First-principles data

Formula; Space group; Case; Method; Remark; Result; lab value
Y4Ge7; P2_1; neutral germanium monovacancy (site 3 of 4), supercell size: 44 atoms; r2SCAN; doubtful: the result may have an error that comes from the set-up or the analysis; mean outward relaxation of the nearest neighbours around the defect -0.217 Å; -
Y2Rh3Si; P63/mmc; neutral Rh vacancy, 36-atom cell; PBEsol; -; electronic density of states near the Fermi level (within about 0.4 eV) 0.536 states/eV per atom; -
Mg4Ag3; R-3; neutral Ag-on-Mg antisite (next to 6 Ag and 2 Mg), 28-atom cell, Ag-rich; OFR2; doubtful: it includes the strain energy of another functional's geometry; defect formation energy -0.2 eV; -
Zn3CaGe2; C2/m; (001) face, 13.5 Å thick; r2SCAN; -; electronic density of states near the Fermi level (within about 0.2 eV) 0.249 states/eV per atom; -
InAu2Hf; Fm-3m; tin at the indium position, 1 out of 8; r2SCAN+rVV10; doubtful: it includes the strain energy of another functional's geometry; substitution energy E_sub 0.8 eV; -
AuCo2Se4; I4_1/amd; neutral cobalt monovacancy, pure-element reservoirs, 28-atom supercell; PBEsol; -; defect formation energy 2.1 eV; -
WV2Si6; C222; -; PBEsol; -; electronic density of states near the Fermi level (within about 0.4 eV) 0.416 states/eV per atom; -
Al8Cu2Co; C2/m; (001) face, 14.9 Å thick; MS-B86bl; -; work function 4.2 eV; -
GaVTa; Imma; -; r2SCAN; -; "electronic density of states near the Fermi level (within about 0.4 eV) 0.696 states/eV per atom; isotropic shear modulus μ (Hill approximation) 112.3 GPa; E_Hill 282.3 GPa; ν (Hill average) 0.257; aggregate compressional wave velocity VP 5.569 km s⁻¹; aggregate shear-wave velocity VS 3.186 km s⁻¹"; -
PtRh2; Pnma; (100) face, 5.4 Å thick; AM05; -; work function 4.7 eV; -
AgCu2Al; Pmmn; (100) surface, 12.9 Å film; PBEsol; -; work function 4.9 eV; -
V5Rh4Pd; P4/mmm; -; WC; -; electronic density of states near the Fermi level (within about 0.4 eV) 1.076 states/eV per atom; -
SnNi6Se2; Cm; -; HISS; -; electronic density of states near the Fermi level (within about 0.4 eV) 0.365 states/eV per atom; -
CaGeO3 wollastonite; P-1; -; SevenNet-0 (machine-learned potential); -; enthalpy of formation -2.4 eV atom⁻¹; formation enthalpy -1280 kJ/mol (298 K, thermochemical tables)
Ca2AsI; R-3m; (11-20) face, 8.7 Å thick; HSE06; -; surface energy γ 0.7 J/m2; -
BiHfTe; R-3m; sheet, 4L; optB88-vdW; -; work function 4.8 eV; -